Within r²SCAN+rVV10, M-YTaO4 in C2/c is found to have a V/N of 12.1 A^3/atom. When YTaO4 (P2/c) is measured, the volume is 12.21 Å³/atom (diffraction). tetragonal CsAgH2 in P4/mmm was studied in DD-RSH-CAM with spin-orbit coupling, where its calculated electronic band gap equals 3.52 eV. Within r²SCAN, MoO2Cl2·H2O in Pmn21 is found to have an optical dielectric constant of 3.57. trigonal SiPCl in P3m1 was studied in r²SCAN+rVV10, where its D_calc equals 2.32 g/cm3, its energy relative to competing phases equals 17 meV/atom and its cohesive energy (E_coh) equals 3.93 eV atom⁻¹. Within HSE06+D3, vacancy-ordered double perovskite potassium hexabromopalladate is found to have a calculated electronic band gap of 1.23 eV. Within r²SCAN+rVV10, BiSbI2 in C2/m is found to have a D_calc of 6.18 g/cm3, an energy relative to competing phases of 32 meV/atom and a cohesive energy (E_coh) of 2.37 eV atom⁻¹. TlCu3O2 in P-3m1 was studied in r²SCAN, where its mh* along the heaviest direction equals 4.195 m_e and its vertical energy spacing from the valence band edge to the next band below equals 0.00 eV. tetragonal Cs2OsWO8 in I-42m (gap: HSE06, wavelength: 589, thickness: 500) was studied in r²SCAN with independent particles and HSE06's gap, where absorption reaches 1 per μm, where its optical absorption edge taken at α = 1 μm⁻¹ equals 2.13 eV. monoclinic CuAuCl4 in C2/c was studied in HSE, where its calculated electronic band gap equals 0.99 eV. Ca2Si in Fm-3m (temperature: 300) was studied in Boltzmann equation in r²SCAN, where its average lattice thermal conductivity at room temperature (r2SCAN) equals 9 W/(m·K), its lattice contribution to the thermal conductivity along the least conducting axis at room temperature, calculated by solving the BTE with the r²SCAN functional equals 8.99 W/(m·K), its lattice thermal conductivity anisotropy ratio κ_max/κ_min at room temperature (BTE, r2SCAN) equals 1.00, its mean phonon Γ/ω at room temperature (r2SCAN BTE) equals 2.1 % and its off-diagonal fraction κOD/κL at room temperature (BTE, r2SCAN) equals 2 %. tetragonal CuBe2GaS4 in I-42m was studied in r²SCAN, where its D_calc equals 3.53 g/cm3, its energy relative to competing phases equals 27 meV/atom and its cohesive energy (E_coh) equals 4.21 eV atom⁻¹. CaTc2P2 in I4/mmm was studied in phonons alone in PBEsol, at 300 K, where its electron mean free path λ (300 K) equals 7.3 nm. Within an independent-particle absorption spectrum with spin-orbit coupling (PBE, with HSE06's shift), rhombohedral Cs2BiReO6 in R3m (gap: HSE06, wavelength: 589, thickness: 500) is found to have a Vd (with SOC) of 21.8. LaNi2Al3 in Cmcm was studied in r²SCAN, where its V/N equals 16.8 A^3/atom. Experiment gives it a volume of 17.06 Å³/atom (diffraction). hexagonal PrPd6Si4 in P-6m2 was studied in r²SCAN, where its electrical resistivity of a square nanowire 8 nm wide at room temperature (r2SCAN) equals 32.0 micro-ohm cm. CaMg4Pd in Cmcm was studied in r²SCAN, where its formation energy from the elements equals -0.33 eV atom⁻¹. Within r²SCAN, harmonic, cubic CaNiH3 in Pm-3m is found to have a r2SCAN-calculated lowest optical vibrational frequency at Γ (minus sign for imaginary modes) of 197 cm-1, a highest zone-centre mode frequency from r²SCAN, neglecting LO–TO splitting of 1179 cm-1, a lowest phonon frequency at cell-doubling wave vectors from r2SCAN (negative values denote imaginary modes) of 136 cm-1, a r2SCAN imaginary soft-mode frequency (most negative value, 0 if none) of 0 cm-1, an ω_max (r2SCAN) of 1271 cm-1 and a r²SCAN mean phonon frequency of 649 cm-1. tetragonal BaMgBi2 in I4/mmm was studied in r²SCAN, where its magnetic moment equals 0.00 μ_B/atom. KNbN2 in R-3m was studied in r²SCAN+rVV10, where its V/N equals 13.6 A^3/atom. Within r²SCAN, Sr2NbO3N in Immm is found to have an ε∞ (r2SCAN) of 6.30. Within r²SCAN, cubic K3Al2V3O12 in Ia-3d is found to have a static relative permittivity of 10.5. orthorhombic BaCuInS3 in Cmcm was studied in r²SCAN, where its D_calc equals 5.13 g/cm3 and its cohesive energy (E_coh) equals 4.07 eV atom⁻¹. hexagonal ThAuSi in P-6m2 was studied in r²SCAN+rVV10, where its energy width of the hyperbolic regime equals 0.00 eV, its C* equals 3, its color coordinate L* equals 73, its a* (+ red, − green) equals -2, its CIE b* equals 1 and its minimum ħω_p over polarizations equals 3.34 eV. Within r²SCAN+rVV10, TlCuThSe3 in Cmcm is found to have a magnetic moment of 0.00 μ_B/atom. Within r²SCAN, CaAgAs in P-62m is found to have a D_calc of 5.77 g/cm3, an energy relative to competing phases of -43 meV/atom, a cohesive energy (E_coh) of 3.51 eV atom⁻¹ and an electronic DOS g(EF) of 0.00 per eV per atom. Within r²SCAN, tetragonal SrGeN2 in I-42d is found to have a magnetic moment of 0.00 μ_B/atom. Within the Bethe-Salpeter equation (on r²SCAN's bands, from G0W0's gap), Na16O7 in Fm-3m (gap: G0W0) is found to have a calculated excitation energy of the lowest bright exciton (using the G0W0 quasiparticle gap) of 1.74 eV. Within r²SCAN+rVV10, orthorhombic SbNS2Cl6 in Immm is found to have a calculated electronic band gap of 1.81 eV. tetragonal Li2MgSnS4 in I-4 was studied in r²SCAN, where its magnetic moment equals 0.00 μ_B/atom. Within r²SCAN, rhombohedral Ba2ZnTeO6 in R-3m is found to have a D_calc of 6.63 g/cm3, an energy relative to competing phases of -41 meV/atom and a cohesive energy (E_coh) of 4.69 eV atom⁻¹. hexagonal Y6Cu5Si7 in P-62m was studied in GGA-PBEsol, where its magnetic moment equals 0.00 μ_B/atom. rhombohedral Sn4SbAsTe4 in R-3m was studied in r²SCAN, where its magnetic moment equals 0.00 μ_B/atom.